Simulation summary

Task: estimate the EAM (force field) result for Ni2AgCu2Al5 (space group C2/m) (-1.2% biaxial strain in the (010) plane) (remark: doubtful: it relaxed to a cell whose proportions differ from the given one's by over 8%).
Answer: mean atomic volume 15.8 Å^3/atom

Q: What does DFT-PBEsol give for MoSi2-type Au2Al?
A: The mean atomic volume is 16.1 Å^3/atom.

Q: What does DFT-PBEsol give for TaMnAl2 (space group P4/mmm)?
A: The mean atomic volume is 14.4 Å^3/atom.

Q: What does rigid-ion Morse (force field) give for SnGe2SiO8 (space group Cmmm) (-0.8% uniaxial strain along [010])?
A: The mean atomic volume is 9.7 Å^3/atom.

Task: estimate the DFT-r2SCAN result for V10Si6C (space group P-31m).
Answer: mean atomic volume 12.3 Å^3/atom

Task: estimate the rVV10 result for C14H10N4S4 (space group P-1) (at 1 GPa).
Answer: mean atomic volume 10.5 Å^3/atom

Task: estimate the GFN1-xTB (tight binding) result for In4AlP4As (space group R3m) (+1% biaxial strain in the (11-20) plane).
Answer: mean atomic volume 25.9 Å^3/atom

Q: What does DFT-PBEsol give for CoIn2TiO6 (space group R3) (+1.5% biaxial strain in the (0001) plane)?
A: The mean atomic volume is 11.5 Å^3/atom.

Task: estimate the DFT-PBEsol result for chalcopyrite AgGaTe2.
Answer: mean atomic volume 29.8 Å^3/atom
In experiments on AgGaTe2 (I-42d), the volume is 29.51 Å³/atom (diffraction).

Task: estimate the DFT-r2SCAN result for SrCrF6 (space group Fm-3m).
Answer: mean atomic volume 18.9 Å^3/atom
Measurements on SrCrF6 (R-3m) find a volume of 12.52 Å³/atom (diffraction).

Task: estimate the DFT-r2SCAN result for FePt3Ni2 (space group P1) (Cm order).
Answer: mean atomic volume 13.5 Å^3/atom

Task: estimate the r2SCAN+D3(BJ) result for In7GaSe4S4 (space group P3m1).
Answer: mean atomic volume 27.4 Å^3/atom